First-principles data

PET-OMAD-S+D3(BJ) (machine-learned potential) gives HfTeH2 (R-3m, No. 166) a Hill shear modulus of 22.95 GPa, a polycrystalline Young's modulus (Hill) of 59.76 GPa, an elastic constant C11 of 162.1 GPa, an elastic constant C12 of 52.58 GPa, an elastic constant C13 of 22.45 GPa and an elastic constant C33 of 42.01 GPa.
PET-OMAD-S (machine-learned potential) predicts that Sc2TiB6 (P6/mmm, No. 191) has a Hill shear modulus of 201.7 GPa, a polycrystalline Young's modulus (Hill) of 453.3 GPa, an elastic constant C11 of 525.0 GPa, an elastic constant C12 of 51.35 GPa, an elastic constant C13 of 81.67 GPa and an elastic constant C33 of 350.0 GPa.
PET-MAD-S 1.6+D3(BJ) (machine-learned potential) predicts that RbAsTe2 (R3m) has a Hill shear modulus of 17.12 GPa, a polycrystalline Young's modulus (Hill) of 43.61 GPa, an elastic constant C11 of 50.70 GPa, an elastic constant C12 of 21.56 GPa, an elastic constant C13 of 21.52 GPa and an elastic constant C33 of 58.91 GPa.
PET-OMAD-S (machine-learned potential) predicts that silicon(IV) oxide (SiO2) (C2221, No. 20) has a Hill shear modulus of 25.31 GPa, a polycrystalline Young's modulus (Hill) of 51.54 GPa, a Hill-averaged Poisson ratio of 0.018, a longitudinal sound velocity vl (polycrystalline) of 4.877 km s⁻¹, a polycrystalline transverse sound velocity of 3.416 km s⁻¹ and a Debye temperature from elastic constants of 444.5 K. As measured, SiO2 (P3121) has a transverse speed of sound of 4.09 km/s (295 K, Voigt-Reuss-Hill average of measured elastic constants). As measured, SiO2 (amorphous) has a Poisson's ratio of 0.17 (glass) and a longitudinal speed of sound of 5950 m/s (approximate, in silica optical fiber). As measured, SiO2 (amorphous, fused quartz) has a Young's modulus of 70 GPa. As measured, SiO2 (amorphous, silica glass) has a shear modulus of 31.2 GPa. As measured, SiO2 (quartz) has a Debye temperature of 567 K (298 K, from elastic constants, from room-temperature elastic data).
GGA-PBEsol gives Sc2InAlN4 (Pm, No. 6) a Hill shear modulus of 51.77 GPa, a polycrystalline Young's modulus (Hill) of 138.5 GPa, a Hill-averaged Poisson ratio of 0.338, a longitudinal sound velocity vl (polycrystalline) of 6.867 km s⁻¹ and a polycrystalline transverse sound velocity of 3.398 km s⁻¹.
SevenNet-l3i5 (machine-learned potential) predicts that Zr4Ag4Al3Ga (Imm2) has a Hill shear modulus of 42.85 GPa, a polycrystalline Young's modulus (Hill) of 113.3 GPa, a maximum phonon frequency at Γ (simulation cell) of 288.4 cm^-1, a Hill-averaged Poisson ratio of 0.322, a longitudinal sound velocity vl (polycrystalline) of 4.816 km s⁻¹ and a polycrystalline transverse sound velocity of 2.466 km s⁻¹.
Stillinger-Weber (force field) predicts that HgZn3Se2Te2 (R3m, No. 160) has a Hill shear modulus of 25.18 GPa, a polycrystalline Young's modulus (Hill) of 67.07 GPa, an elastic constant C11 of 103.2 GPa, an elastic constant C12 of 51.07 GPa, an elastic constant C13 of 46.15 GPa and an elastic constant C33 of 105.2 GPa.
CHGNet 0.3.0 (machine-learned potential) predicts that NbSnO4 (P213, No. 198) has a Hill shear modulus of 14.46 GPa, a polycrystalline Young's modulus (Hill) of 35.02 GPa, an elastic constant C11 of 48.13 GPa, an elastic constant C12 of 6.17 GPa, an elastic constant C44 of 11.23 GPa and a Hill-averaged Poisson ratio of 0.210.
PET-MAD-S 1.6 (machine-learned potential) predicts that Mo2SbP (Pmn21, No. 31) has a Hill shear modulus of 93.16 GPa, a polycrystalline Young's modulus (Hill) of 234.7 GPa, a Hill-averaged Poisson ratio of 0.260, a longitudinal sound velocity vl (polycrystalline) of 5.836 km s⁻¹, a polycrystalline transverse sound velocity of 3.325 km s⁻¹ and a Debye temperature from elastic constants of 428.1 K.
MACE-MPA-0 (machine-learned potential) predicts that RbAgSeTe2 (C2/c) has a Hill shear modulus of 7.23 GPa, a polycrystalline Young's modulus (Hill) of 19.64 GPa, a Hill-averaged Poisson ratio of 0.359, a longitudinal sound velocity vl (polycrystalline) of 2.532 km s⁻¹, a polycrystalline transverse sound velocity of 1.188 km s⁻¹ and a Debye temperature from elastic constants of 122.7 K.
SevenNet-0 (machine-learned potential) predicts that HfZrMoCu (P4mm) (remark: doubtful: it relaxed to a cell whose proportions differ from the given one's by over 8%) has a Hill shear modulus of 16.75 GPa, a polycrystalline Young's modulus (Hill) of 47.71 GPa, an elastic constant C11 of 164.3 GPa, an elastic constant C12 of 106.0 GPa, an elastic constant C13 of 93.79 GPa and an elastic constant C33 of 98.33 GPa.
GGA-PBEsol gives Cs4K3RbTe4 (P-43m) a Hill shear modulus of 4.50 GPa, a polycrystalline Young's modulus (Hill) of 12.03 GPa, a maximum phonon frequency at Γ (simulation cell) of 95.73 cm^-1, an E_mix (ref. CsRbTe and CsKTe, both F-43m) of 0.345 meV per atom, a Hill-averaged Poisson ratio of 0.338 and a longitudinal sound velocity vl (polycrystalline) of 2.346 km s⁻¹.
GGA-PBEsol predicts that Hg2ZnSSe2 (Imm2) has a Hill shear modulus of 18.64 GPa, a polycrystalline Young's modulus (Hill) of 50.53 GPa, a Hill-averaged Poisson ratio of 0.355, a longitudinal sound velocity vl (polycrystalline) of 3.396 km s⁻¹, a polycrystalline transverse sound velocity of 1.609 km s⁻¹ and a Debye temperature from elastic constants of 183.8 K.
PET-OMAD-S (machine-learned potential) predicts that La2RuP (Amm2, No. 38) (remark: doubtful: it relaxed to a cell whose proportions differ from the given one's by over 8%) has a Hill shear modulus of 12.55 GPa, a polycrystalline Young's modulus (Hill) of 35.36 GPa, a Hill-averaged Poisson ratio of 0.409, a longitudinal sound velocity vl (polycrystalline) of 3.359 km s⁻¹, a polycrystalline transverse sound velocity of 1.317 km s⁻¹ and a Debye temperature from elastic constants of 155.1 K.
MACE-MPA-0 (machine-learned potential) predicts that TiPtRhZn (I-4m2, No. 119) has a Hill shear modulus of 77.77 GPa, a polycrystalline Young's modulus (Hill) of 206.0 GPa, an elastic constant C11 of 263.2 GPa, an elastic constant C12 of 168.6 GPa, an elastic constant C13 of 155.8 GPa and an elastic constant C33 of 270.8 GPa.
SevenNet-l3i5 (machine-learned potential) predicts that AgCuSc2S4 (I-42m, No. 121) has a Hill shear modulus of 12.98 GPa, a polycrystalline Young's modulus (Hill) of 36.30 GPa, an elastic constant C11 of 72.20 GPa, an elastic constant C12 of 58.99 GPa, an elastic constant C13 of 52.48 GPa and an elastic constant C33 of 67.47 GPa.
MACE-MPA-0 (machine-learned potential) predicts that NbAu6Ga (P4/mmm, No. 123) has a Hill shear modulus of 15.24 GPa, a polycrystalline Young's modulus (Hill) of 43.99 GPa, an elastic constant C11 of 149.2 GPa, an elastic constant C12 of 120.6 GPa, an elastic constant C13 of 123.4 GPa and an elastic constant C33 of 137.3 GPa.
GGA-PBEsol predicts that RbKTl2Au4Te4 (C2/m, No. 12) has a Hill shear modulus of 14.69 GPa, a polycrystalline Young's modulus (Hill) of 38.68 GPa, a maximum phonon frequency at Γ (simulation cell) of 155.4 cm^-1, an E_mix (ref. KTlAu2Te2 and RbTlAu2Te2, both P-3m1) of 1.221 meV per atom, a Hill-averaged Poisson ratio of 0.317 and a longitudinal sound velocity vl (polycrystalline) of 2.554 km s⁻¹.
GGA-PBEsol gives RbNaCdO2 (C2/m, No. 12) a Hill shear modulus of 10.48 GPa, a polycrystalline Young's modulus (Hill) of 29.08 GPa, a maximum phonon frequency at Γ (simulation cell) of 483.5 cm^-1, a Hill-averaged Poisson ratio of 0.388, a longitudinal sound velocity vl (polycrystalline) of 3.529 km s⁻¹ and a polycrystalline transverse sound velocity of 1.510 km s⁻¹.
Stillinger-Weber (force field) gives Cd2HgZnTe4 (P-4m2) a Hill shear modulus of 18.34 GPa, a polycrystalline Young's modulus (Hill) of 48.44 GPa, an elastic constant C11 of 74.54 GPa, an elastic constant C12 of 27.26 GPa, an elastic constant C13 of 34.66 GPa and an elastic constant C33 of 63.18 GPa.
SevenNet-l3i5 (machine-learned potential) predicts that HfInTe2 (R-3m, No. 166) has a Hill shear modulus of 8.83 GPa, a polycrystalline Young's modulus (Hill) of 22.84 GPa, an elastic constant C11 of 36.51 GPa, an elastic constant C12 of 5.55 GPa, an elastic constant C13 of 3.92 GPa and an elastic constant C33 of 72.79 GPa.
PET-OMat-S (machine-learned potential) predicts that Mo5Al (Cmmm, No. 65) has a Hill shear modulus of 74.15 GPa, a polycrystalline Young's modulus (Hill) of 199.9 GPa, a Hill-averaged Poisson ratio of 0.348, a longitudinal sound velocity vl (polycrystalline) of 5.939 km s⁻¹, a polycrystalline transverse sound velocity of 2.869 km s⁻¹ and a Debye temperature from elastic constants of 384.5 K.
GGA-PBEsol gives In3PAsSb (P3m1) a Hill shear modulus of 24.35 GPa, a polycrystalline Young's modulus (Hill) of 63.33 GPa, an elastic constant C11 of 89.16 GPa, an elastic constant C12 of 37.39 GPa, an elastic constant C13 of 30.83 GPa and an elastic constant C33 of 99.84 GPa.
SevenNet-0 (machine-learned potential) predicts that TaV2Pd9 (P-3m1) has a Hill shear modulus of 49.93 GPa, a polycrystalline Young's modulus (Hill) of 135.8 GPa, a maximum phonon frequency at Γ (simulation cell) of 200.9 cm^-1, an E_mix (ref. VPd3 and TaPd3, both Pm-3m) of -26.59 meV per atom, a Hill-averaged Poisson ratio of 0.360 and a longitudinal sound velocity vl (polycrystalline) of 4.492 km s⁻¹.